Simulation summary

Compound & Space group & System & Functional & Remark & Result & lab value \\
\hline
In$_4$Al$_3$As$_6$Sb & No. 8 & substitutional Pb impurity at the In site (Pb$_\text{In}$) (site 1 of 4), 1 in 12 & DFT (r2SCAN) & doubtful & total spin magnetic moment of the cell 0.250 Bohr magnetons; largest atomic spin magnetic moment 0.035 Bohr magnetons & - \\
ordered Mg$_2$IrGe$_{0.5}$Si$_{0.5}$ (11$\bar{2}$0) surface & No. 187 & 6.3 Å film & DFT (r2SCAN) & doubtful & DOS near E$_F$ (about ±0.2 eV) 0.476 states/eV per atom & - \\
wurtzite InAs & - & substitutional Ru impurity at the In site (Ru$_\text{In}$), 12.5% Ru & DFT (r2SCAN) & - & unit cell dimension a 4.270 Å; c 6.978 Å; ⟨d$_{NN}$⟩ (dopant site, 4-fold coordination) 2.390 Å; atomic volume change ΔΩ/Ω$_0$ -3.345 % & - \\
Cu2HgSiSeTe3 & Cm & - & hybrid DFT (HSE06) & - & calculated energy gap 0.78 eV & - \\
Rb$_2$NbO$_3$F (100) surface & No. 107 & 4.0 Å film & hybrid DFT (HSE06) & - & calculated E$_g$^dir 5.065 eV & - \\
MgInAlO$_4$ & No. 8 & neutral vacant O site (Va$_\text{O}$) (next to 1 Al, 1 In and 2 Mg), 28-atom cell & DFT (r2SCAN) & - & average outward relaxation of the first-neighbor shell around the defect 0.011 Å; largest displacement of a host atom 0.846 Å & - \\
Au4Si & - & (110) film, about 8 Å thick, with Ag for the outermost Au & optB88-vdW & - & ionization energy 4.27 eV & - \\
RbHS & Cmcm & (100) surface, 12.2 Å film & PET-OMAD-S (machine-learned potential) & - & γ$_{surf}$ 0.18 J/m² & - \\
CaZnPb & - & (10-10) film, about 12 Å thick & DFT (PBEsol) & - & vacuum work function 4.09 eV & - \\
Mg$_3$Cd$_3$S$_2$Se$_4$ & No. 8 & neutral S-on-Se antisite (S$_\text{Se}$) (site 2 of 4), 36-atom cell & TASK & - & calculated widest gap in the density of states around E$_F$ 3.360 eV; calculated HOMO-LUMO gap 3.360 eV & - \\
Mo$_3$Ru$_2$Ni & No. 187 & - & vdW-DF3-opt1 & - & DOS near E$_F$ (about ±0.2 eV) 0.873 states/eV per atom & - \\
SrCo$_2$Ga$_2$ (100) surface & No. 139 & 4.1 Å film & DFT-LDA & - & DOS near E$_F$ (about ±0.2 eV) 1.110 states/eV per atom; largest atomic spin magnetic moment 1.052 Bohr magnetons & - \\
Li$_4$Ca$_3$Si$_2$N$_6$ & No. 12 & neutral vacant N site (Va$_\text{N}$) (4-fold site), 30-atom cell, from the pure elements & DFT (r2SCAN) & - & formation energy E$_f$ 4.67 eV & - \\
HfPtSi & P21/m & (010) surface, 5.8 Å film & DFT (PBEsol) & - & DOS near E$_F$ (about ±0.2 eV) 0.591 states/eV per atom & - \\
Zr4RuRh3 & Amm2 & - & r2SCAN+rVV10 & - & V/N 17.7 Å^3/atom & - \\
Pb$_2$CdSeTe$_2$ (010) surface & No. 44 & 12.4 Å film & DFT (PBEsol) & - & ionization energy 4.33 eV & - \\
Ta$_2$WTiC$_4$ & No. 119 & - & PET-MAD-S 1.6 (machine-learned potential) & - & heat of formation -0.62 eV per atom & - \\
Al$_2$OSe$_2$ & No. 44 & - & DFT (PBEsol) & - & V/N 22.5 Å^3/atom & - \\
Fe3Co5Ni2 & Cm & - & DFT (r2SCAN) & - & DOS near E$_F$ (about ±0.4 eV) 0.845 states/eV per atom; spin polarization P close to the Fermi level -68.48 %; largest atomic spin magnetic moment 2.737 Bohr magnetons & - \\
Rb2HgO2 & I4/mmm & - & DFT (r2SCAN) & - & V/N 24.4 Å^3/atom & volume = 24.39 Å³/atom (diffraction) \\
LiVTiSe$_4$ (010) surface & No. 8 & 6.9 Å film & hybrid DFT (HSE06) & - & largest atomic spin magnetic moment 1.958 Bohr magnetons & - \\
La$_5$Ag$_2$In & No. 140 & neutral La self-interstitial (La$_\text{i}$), 32-atom cell & hybrid DFT (HSE06) & - & DOS near E$_F$ (about ±0.4 eV) 0.924 states/eV per atom & - \\
Mg$_2$B & No. 164 & - & PET-OMat-S (machine-learned potential) & - & Voigt–Reuss–Hill shear modulus 41.95 GPa; Young's modulus E in the Hill approximation 102.4 GPa; second-order elastic constant C$_{11}$ 169.4 GPa; second-order elastic constant C$_{12}$ 28.29 GPa; second-order elastic constant C$_{13}$ 15.88 GPa; second-order elastic constant C$_{33}$ 106.2 GPa & - \\
AgZnBi & C2/m & neutral Zn-on-Bi antisite, 24-atom cell & DFT (PBEsol) & - & DOS near E$_F$ (about ±0.4 eV) 0.293 states/eV per atom & - \\
Ge5SiC & Imm2 & - & optPBE-vdW & - & heat of formation 0.32 eV per atom & - \\
Sn3Te2S4 & - & sheet & DFT-LDA & - & electron affinity χ 5.34 eV & - \\
HfWO5 & Pm & neutral O vacancy (site 5 of 10), 28-atom cell, from the pure elements & BEEF-vdW & doubtful: it includes the strain energy of another functional's geometry & formation energy E$_f$ 3.79 eV & - \\
NaAsS2 & C2/c & (001) surface, 5.5 Å film & hybrid DFT (HSE06) & - & calculated E$_g$^dir 2.055 eV & bulk NaAsS2 (P21/c): band gap = 2.23 eV \\
Ba$_2$NiN$_2$ & No. 139 & - & N12-SX & - & largest atomic spin magnetic moment 1.118 Bohr magnetons & - \\
Ti$_6$PdSb & No. 200 & - & HSEsol & - & DOS near E$_F$ (about ±0.4 eV) 0.668 states/eV per atom; Voigt–Reuss–Hill shear modulus 74.49 GPa; Young's modulus E in the Hill approximation 191.3 GPa; second-order elastic constant C$_{11}$ 259.8 GPa; second-order elastic constant C$_{12}$ 91.71 GPa; second-order elastic constant C$_{44}$ 68.73 GPa & - \\
Ta$_8$Ru & No. 139 & - & DFT (PBEsol) & - & heat of formation -0.13 eV per atom & - \\
Cu$_3$Si$_2$ (10$\bar{1}$1) surface & No. 166 & 6.9 Å film & DFT (r2SCAN) & - & mean nearest-neighbour (NN) spacing 2.400 Å; geometric slab thickness excluding atomic radii 6.341 Å; shortest interatomic distance d$_{min}$ 2.374 Å & - \\